First-principles data

crystal & symmetry & system & theory & remark & calculated bandgap [eV] & measured \\
\hline
Na2PtS2 & Immm & +1.6% uniaxial strain along [010] & DD-r²SCANH & - & 2.0 & - \\
orthorhombic CaMgZr₂O₆ & Pmn2₁, No. 31 & - & r2SCAN meta-GGA & - & 4.6 & - \\
C5H4N2O3Te2 & P-1 & - & r²SCAN+D4 & - & 2.2 & - \\
tetragonal Ti₄IrAu & P4/mmm, No. 123 & - & PBEsol+DMFT & - & 0.0 & - \\
monoclinic KVTe₂O₈ & C2/m, No. 12 & - & rMGGAC & - & 0.0 & - \\
hexagonal LiBa₂CuP₂ & P6̄m2, No. 187 & - & HSE06 hybrid DFT & - & 1.1 & - \\
monoclinic Cu₄AlGa₂BS₈ & C2, No. 5 & under biaxial strain of -1% in the (001) plane & DFT (PBEsol) & - & 1.5 & - \\
cubic CdHfPd₂ & Fm3̄m, No. 225 & - & r²SCAN-L & - & 0.0 & - \\
monoclinic C₁₀H₈N₂ & P2₁/c, No. 14 & - & GW (G0W0 from r²SCAN) & - & 5.5 & - \\
hexagonal Cr₄Al₂SiC & P6̄m2, No. 187 & - & r2SCAN meta-GGA & doubtful & 0.0 & - \\
brannerite-type ZnV₂O₆ & - & - & r²SCAN0 & - & 4.6 & band gap 2.09 eV (powder, diffuse reflectance) \\
tetragonal KrF₂ & P4₂/mnm, No. 136 & at 4 GPa & r²SCAN+D3(BJ) & - & 3.1 & - \\
tetragonal SrCrO₂ & P4/mmm, No. 123 & under biaxial strain of +2% in the (100) plane & HSE06 hybrid DFT & - & 2.0 & - \\
tetragonal Ru₄PtGa₅ & P4/mmm, No. 123 & - & r²SCAN+SOC & - & 0.0 & - \\
cubic antiperovskite Sr₃SiO & - & - & HSE06 hybrid DFT & - & 0.4 & Sr3SiO (Pnma): optical gap 0.84 eV (from a Tauc plot for a direct gap, at room temperature, by diffuse reflectance, on a pressed powder) \\
tetragonal Sr₃Pb₅O₈ & I4mm, No. 107 & - & HSE06 hybrid DFT & - & 2.6 & - \\